Calculated properties

formula  space group  theory  atomic volume [Å3/atom]  measured
Ir3ZrB2  P6/mmm  r2SCAN  12.9  -
TlTeO2F  Cm  r2SCAN  20.2  -
orthorhombic antiperovskite Ba3SiO  -  HSE06  30.8  -
Li2MgHgSb2  I-42d  optB86b-vdW  24.6  -
Al2OsLi  P4/mmm  r2SCAN  14.0  -
GaHF2  P4/nmm  HSE06+D3  14.6  -
BaAg6As2  P4/mmm  r2SCAN  21.0  -
PbHgNa  P-6m2  r2SCAN  27.5  -
CaMnSn  P4/nmm  r2SCAN+rVV10  24.8  volume = 25.13 Å³/atom (diffraction)
FeCuLa2O6  Fm-3m  r2SCAN+U  11.6  -
rock-salt cadmium monosulfide  Fm-3m  HSE06  20.3  CdS (F-43m): volume = 24.81 Å³/atom (diffraction)
Rh2YbB2C  I4/mmm  r2SCAN  12.2  -
TlSe-type InGaSe2  I4/mcm  vdW-DF-cx  24.8  -
Li2InPb  Fm-3m  r2SCAN  20.6  -
TlSrPS4  Pnma  r2SCAN+rVV10  25.4  volume = 25.50 Å³/atom (293 K, diffraction)
Ti2RuC  P4/mmm  r2SCAN  12.9  -